First-principles data

ordered Zr0.5Ti0.5O2 (space group I-4m2), +3% axial strain along [001] at fixed cross-section by PBE (remark: without LO-TO splitting) → ω_max(Γ) 617 1/cm [expt.: unstrained Zr0.5Ti0.5O2 (alloy, Pbcn): highest zone-centre phonon 799 cm⁻¹ (Raman spectroscopy)]
spinel cobalt(II,III) sulfide, +2.25% biaxial strain parallel to (001) by RPBE (remark: without LO-TO splitting) → ω_max(Γ) 374 1/cm [expt.: Co3S4 (cubic thiospinel, Fd-3m): highest zone-centre phonon 389 cm⁻¹ (film, Raman spectroscopy)]
NiAs2 (nickel diarsenide) (space group Pa-3), with the lattice vectors of PtAs2 by PBE (remark: without LO-TO splitting) → ω_max(Γ) 212 1/cm
Ba2YNbO6 (barium yttrium niobate) (space group Fm-3m), +1.5% biaxial strain parallel to (110) by PBE (remark: without LO-TO splitting) → ω_max(Γ) 758 1/cm [expt.: unstrained Ba2YNbO6 (Fm-3m): highest zone-centre phonon 806 cm⁻¹ (powder, Raman)]
cubic cesium tin tribromide (space group Pm-3m), under uniaxial strain of +2% in the [110] direction by PET-OMat-S (machine-learned potential) (remark: without LO-TO splitting) → ω_max(Γ) 53 1/cm
Cu2S (cuprous sulfide) (space group P43212), +1% axial strain along [110] at fixed cross-section by r²SCAN (remark: without LO-TO splitting) → ω_max(Γ) 317 1/cm
WS2 (tungsten disulphide), atomically thin sheet, uniaxial strain εyy = +2%, y in-plane and ⊥ shortest lattice vector by GFN1-xTB (tight binding) (remark: without LO-TO splitting) → ω_max(Γ) 445 1/cm
half-Heusler TiCoSb (space group F-43m), -2.4% biaxial strain in the (111) plane by PBE (remark: without LO-TO splitting) → ω_max(Γ) 270 1/cm [expt.: unstrained TiCoSb (half-Heusler, F-43m): highest zone-centre phonon 264 cm⁻¹ (300 K, Raman spectroscopy)]
ordered Mg0.5Zn0.5F2 (space group Cmmm) by RPBE (remark: without LO-TO splitting) → ω_max(Γ) 475 1/cm
YAlO3 (yttrium monoaluminate) (space group P3m1) by PBEsol (remark: without LO-TO splitting) → ω_max(Γ) 734 1/cm
ordered Mg0.5Zn0.5O (space group Pmn21), P = 5 GPa by PBEsol (remark: without LO-TO splitting) → ω_max(Γ) 575 1/cm
BaAl2HfO6 (space group P4/mmm) by MACE-MPA-0 (machine-learned potential) (remark: without LO-TO splitting) → ω_max(Γ) 842 1/cm
SiGe (space group P-6m2) by LDA (remark: without LO-TO splitting) → ω_max(Γ) 474 1/cm [expt.: Si0.5Ge0.5 (diamond-type random alloy, Fd-3m): highest zone-centre phonon 490 cm⁻¹ (film, 300 K, Raman scattering)]
Hg7S5Se2 (space group I-4m2) by Stillinger-Weber (force field) (remark: without LO-TO splitting) → ω_max(Γ) 346 1/cm
B2NP (space group R3m), (11-20)-plane biaxial strain: +1.6%, cell clamped out of plane by PBEsol (remark: without LO-TO splitting) → ω_max(Γ) 942 1/cm
CuInS2 (space group P3m1), with the lattice vectors of ScCuS2 by PBEsol (remark: without LO-TO splitting) → ω_max(Γ) 401 1/cm [expt.: unstrained CuInS2 (I-42d): highest zone-centre phonon 328 cm⁻¹ (infrared spectroscopy)]
Y2ScAlO6 (space group P4/mmm) by MACE-MPA-0 (machine-learned potential) (remark: without LO-TO splitting) → ω_max(Γ) 813 1/cm
TiNbN2 (space group P-6m2) by PET-OMAD-S (machine-learned potential) (remark: without LO-TO splitting) → ω_max(Γ) 685 1/cm
ordered SnS0.5Se0.5 (space group Pmn21), P = 2 GPa by r2SCAN+rVV10 (remark: without LO-TO splitting) → ω_max(Γ) 266 1/cm
FeSe (ferrous selenide), atomically thin sheet, uniaxial Δa/a0 = +2%, with a the shortest lattice vector by PBE (remark: doubtful; without LO-TO splitting) → ω_max(Γ) 328 1/cm
Ta3W4 (space group C2/m) by MACE-MPA-0 (machine-learned potential) (remark: without LO-TO splitting) → ω_max(Γ) 190 1/cm
Pd3Pt3Fe2 (space group P-4m2) by EAM (force field) (remark: without LO-TO splitting) → ω_max(Γ) 222 1/cm
SrN2 (strontium pernitride) (space group I4/mmm) by PET-MAD-S 1.6 (machine-learned potential) (remark: without LO-TO splitting) → ω_max(Γ) 1515 1/cm
InTe (indium(II) telluride) (space group Fm-3m), P = 4 GPa by r2SCAN+D3(BJ) (remark: without LO-TO splitting) → ω_max(Γ) 109 1/cm